- MnCu2Zn6 [C2/m], (010) surface, 7.6 Å film: hybrid DFT (HSE06) (remark: not the ground state) WF 4.26 eV
- hexagonal MnCoGe [P63/mmc]: hybrid DFT (HSE06) average DOS within approximately ±0.4 eV of the Fermi level 0.278 states/eV per atom, spin polarization near EF -22.00 %, highest spin moment of any atom 3.905 μ_B [experimental value: ordered moment 2.4 μB (hexagonal Ni2In-type, for Mn, NMR)]
- Hf2Zr3C2N3 [R3m]: r2SCAN+SOC (remark: doubtful) average DOS within approximately ±0.4 eV of the Fermi level 0.211 states/eV per atom
- In5AlN4As2 [P3m1], Pb substituting for In (site 1 of 5), 1 in 15: DFT (LDA) (remark: doubtful: it includes the strain energy of another functional's geometry) substitutional energy 0.65 eV